Simulation summary

## ordered Sn$_{0.5}$Ge$_{0.25}$Si$_{0.25}$O$_{2}$ (Cmmm, orthorhombic)
SCAN results
calculated E$_{g}$ (direct): 1.630 eV

## CdZnPF (P-6m2)
PET-MAD-S 1.6 (machine-learned potential) results
compression modulus: 74 GPa

## InSr$_{2}$SbO$_{6}$ (P4/mmm, tetragonal)
DFT (LDA) results
ΔE$_{f}$: -2.42 eV atom⁻¹

## distrontium rhodate (Sr$_{2}$RhO$_{4}$) (I4/mmm, tetragonal)
DFT-PBEsol results
lattice constant a: 3.868 Å
c-axis lattice parameter: 12.52 Å
crystallographic density D$_{x}$: 6.064 g/cm³
mean nearest-neighbour distance: 2.097 Å
experiment: a = 3.85, c = 12.9 Å (K2MgF4 type)

## PtMnAs (F$\bar{4}$3m, cubic), in the ferromagnetic phase
DFT-PBEsol results
atomic volume: 17.3 Å^3/atom

## Hg$_{2}$CaAs$_{2}$ (I4/mmm, tetragonal)
DFT-PBEsol results
D(E) averaged from about 0.2 eV below to about 0.2 eV above E$_{F}$: 0.396 states/eV per atom

## PbHfO2S (P4/mmm)
optB88-vdW results
remark: doubtful
directionally averaged hole effective mass (harmonic mean): 0.309 m₀

## Sn$_{3}$Zr$_{5}$O (P6$_{3}$/mcm, hexagonal)
PET-OMAD-S (machine-learned potential) results
atomic volume: 19.2 Å^3/atom

## Ta6Cr3Ni3C2 (Imm2)
DFT-PBE results
lattice constant a: 8.033 Å
b lattice parameter: 8.102 Å
c-axis lattice parameter: 11.44 Å

## iron arsenic sulfide (FeAsS) (P2$_{1}$/c, monoclinic), under biaxial strain of -3% in the (100) plane
DFT (LDA) results
remark: doubtful
directionally averaged hole effective mass (harmonic mean): 0.867 m₀
E$_{strained}$ − E$_{unstrained}$: 38.29 meV per atom
mean biaxial stress (tension positive): -15.70 GPa

## HgS (I4/mmm)
PET-OMAD-S (machine-learned potential) results
remark: doubtful: it includes the strain energy of another functional's geometry
ΔE$_{f}$: -0.06 eV atom⁻¹
experiment: HgS (P3121): formation enthalpy = -58.2 kJ/mol (298 K, red form)

## chalcopyrite magnesium silicon nitride (I$\bar{4}$2d, tetragonal), uniaxial strain ∥ [001]: -0.5%
HSE06@PBE results
calculated bandgap: 4.80 eV
experiment: unstrained MgSiN2 (wurtzite-type superstructure, orthorhombic, Pna21): band gap = 5.6 eV (powder, X-ray absorption and emission spectroscopy)

## NaO$_{4}$I (I4$_{1}$/a, tetragonal)
DFT (LDA) results
remark: without LO-TO splitting
highest optical phonon frequency at Γ: 825 cm-1
experiment: highest zone-centre phonon = 847.3 cm⁻¹ (powder, 293 K, Raman)

## potassium tetrathiophosphate (K$_{3}$PS$_{4}$) (I$\bar{4}$2m, tetragonal)
DFT-PBEsol results
remark: doubtful
directionally averaged hole effective mass (harmonic mean): 5.715 m₀

## CuLiS (P6$_{3}$/mmc, hexagonal), under biaxial strain of +3% in the (0001) plane
PBE+D3 results
calculated bandgap: 0.69 eV
experiment: CuLiS (phase not stated): optical gap = 2.5 eV (assuming forbidden direct transition, sputtered film, optical transmission and reflection)

## Mg$_{6}$TeSeO$_{12}$ (R$\bar{3}$, rhombohedral)
DFT-PBE results
remark: doubtful: it includes the strain energy of another functional's geometry
ΔE$_{f}$: -2.00 eV atom⁻¹

## ordered MgS$_{0.75}$Te$_{0.25}$ (P3m1, trigonal)
MACE-MPA-0 (machine-learned potential) results
compression modulus: 47 GPa

## In$_{2}$B$_{4}$N$_{3}$P$_{3}$ (Amm2, orthorhombic)
DFT (LDA) results
calculated bandgap: 0.54 eV

## ZrS2, sheet
DFT-PBEsol results
CBM depth below vacuum: 5.34 eV

## SnZrSr$_{2}$O$_{6}$ (P4/m, tetragonal)
DFT-PBEsol results
atomic volume: 13.6 Å^3/atom

## hexagonal indium nitride
PBE+D3 results
remark: doubtful: it includes the strain energy of another functional's geometry
ΔE$_{f}$: 0.02 eV atom⁻¹
experiment: formation enthalpy = -4.8 kcal/mol (298 K)

## Al$_{2}$IrRh (Fm$\bar{3}$m, cubic)
DFT-PBE results
calculated bandgap: 0.00 eV

## SnSi4C5 (P3m1), +3% uniaxial strain along [11-20]
PBE+D3(BJ) results
calculated E$_{g}$ (direct): 2.658 eV

## ZrCoGe2 (Pmc21)
DFT-PBEsol results
D(E) averaged from about 0.2 eV below to about 0.2 eV above E$_{F}$: 0.610 states/eV per atom
spin polarization near the Fermi level: -6.25 %
max. atomic spin moment m$_{s}$: 0.143 Bohr magnetons